In3GaPSb3 in No. 25
functional: PET-MAD-S 1.6 (machine-learned potential)
V/N: 30.9 Å³/atom

CuGaCl2Br2 in No. 8
functional: PET-MAD-S 1.6+D3(BJ) (machine-learned potential)
E_f: -0.93 eV per atom

ordered In0.75Al0.25N in No. 8, (001) plane strained biaxially by -1.5%
functional: TPSS
remark: doubtful: the gap is so narrow that the bands may be inverted
effective mass of electrons: 0.05 m_0

SiO2 in Fd-3m, at 3 GPa
functional: rev-vdW-DF2
calculated electronic band gap: 7.05 eV
experiment: SiO2 (quartz, P3121) at ambient pressure: band gap 9.0 eV (approximate)

Co3Al5 in No. 6, (001) plane strained biaxially by -1%
functional: PET-OMat-S (machine-learned potential)
V/N: 12.7 Å³/atom

ordered Sn0.5Si0.5O2 in No. 65
functional: DFT-r2SCAN
lowest ω_opt(Γ) (< 0 if imaginary): 150.2 cm-1
average high-frequency dielectric constant: 3.742
direction-averaged n(0): 1.935

MnFeCo3Ni3 in No. 166, (0001) plane strained biaxially by -0.75%
functional: DFT-PBEsol
lattice parameter a: 4.890 angstrom
unit-cell edge length c: 12.22 angstrom
mass density: 9.126 g cm⁻³
mean NN distance: 2.445 angstrom
smallest first-neighbour distance of cobalt: 2.445 angstrom
maximum first-shell bond length around cobalt: 2.478 angstrom

Ba3LaPb2 in No. 71
functional: MACE-MPA-0 (machine-learned potential)
bulk modulus K: 22 GPa

MgTi2O4 spinel in No. 227, pressure: 10 GPa
functional: revPBE
DOS within ~0.4 eV of EF: 0.547 states/eV per atom

In3GaSe2S2 in P3m1, -1.5% biaxial strain in the (0001) plane
functional: PBE0@PBE
calculated electronic band gap: 2.07 eV

LiPbTiH6 in No. 216, (001) plane strained biaxially by -1%
functional: DFT-PBE
V/N: 11.5 Å³/atom

ordered Ge0.25Si0.75 in No. 63
functional: DFT-r2SCAN
bulk modulus K: 91 GPa

GaAlB2N4 in No. 38
functional: SevenNet-l3i5+D3(BJ) (machine-learned potential)
Hill-averaged shear modulus GH: 158.7 GPa
Young's modulus (Voigt–Reuss–Hill average): 394.9 GPa
Poisson's ratio νH in the Hill approximation: 0.244
Vickers hardness HV from an empirical formula: 23.96 GPa
longitudinal wave velocity of the polycrystalline aggregate: 10.33 km s⁻¹
aggregate shear-wave velocity VS: 6.012 km s⁻¹

Li2ZrWO6 in No. 146
functional: PBEsol0
calculated electronic band gap: 5.13 eV

ordered ZnSe0.25Te0.75 in No. 115
functional: rSCAN
calculated Eg^dir: 1.673 eV

ZrTi2S6 in No. 164, fixed ZrSn2S6 cell
functional: DFT-r2SCAN
harmonic mean of the directional hole effective masses: 0.848 m_0

rock-salt SnTe in Fm-3m, +1% biaxial strain in the (110) plane
functional: DFT-PBEsol
V/N: 31.3 Å³/atom
experiment: unstrained SnTe (Fm-3m): volume 31.45 Å³/atom (diffraction)

ordered Ge0.875Si0.125 in No. 146, under +1.5% shear between [0001] and [1-100]
functional: AM05
DOS within ~0.2 eV of EF: 0.150 states/eV per atom

GaAlN2 in P3m1
functional: SCAN
remark: doubtful: it includes the strain energy of another functional's geometry
E_f: -1.09 eV per atom

CuGeO2 in No. 36, (001) plane strained biaxially by -2%
functional: DFT-PBE
maximum first-shell bond length around copper: 2.056 angstrom
out-of-plane strain ε⊥ for the (001) orientation: 1.010 %

Ba3Zr2SnO9 in P4/mmm, at 4 GPa
functional: DFT-PBE
calculated electronic band gap: 2.69 eV

Bi4SSe3I4 in No. 6
functional: PBE+D3(BJ)
average Bi-site bond length (first coordination sphere): 2.943 angstrom

TiSi2O6 in No. 5, -3.6% axial strain in the [010] direction
functional: rigid-ion Morse (force field)
strain energy per atom: 3.588 meV per atom
uniaxial stress (+ tensile, − compressive): -2.265 GPa

Y2Al3BN6 in No. 8, pressure: 4.5 GPa
functional: DFT-PBE
V/N: 12.0 Å³/atom

LaCuOSe in No. 129, (110) plane strained biaxially by +2%
functional: MACE-MPA-0 (machine-learned potential)
strain energy per atom: 5.380 meV per atom
mean in-plane stress σ∥ (positive = tensile): 2.310 GPa

Hg6SSe4Te in No. 156
functional: DFT-HSE06
calculated electronic band gap: 0.00 eV

LaHO2 in No. 11, (001) plane strained biaxially by -3%
functional: PET-MAD-S 1.6 (machine-learned potential)
strain energy per atom: 10.30 meV per atom
mean in-plane stress σ∥ (positive = tensile): -4.252 GPa

AlBN2 in No. 38
functional: HSE03
calculated Eg^dir: 3.750 eV

orthorhombic perovskite SrZrO3 in No. 62, -0.75% axial strain in the [010] direction
functional: MS2
calculated Eg^dir: 4.185 eV

CaMgNH in No. 119
functional: DFT-r2SCAN
harmonic mean of the directional hole effective masses: 1.020 m_0

CaPbSn2O6 in No. 38
functional: DFT-PBE
mass density: 7.065 g cm⁻³
mean NN distance: 2.155 angstrom
lattice parameter a: 4.145 angstrom
b: 8.103 angstrom
unit-cell edge length c: 8.127 angstrom
average of the 4 shortest interatomic distances from the Ca site: 2.552 angstrom

TaWO4 in Cmmm
functional: DFT (LDA)
remark: doubtful: it includes the strain energy of another functional's geometry
E_f: -2.58 eV per atom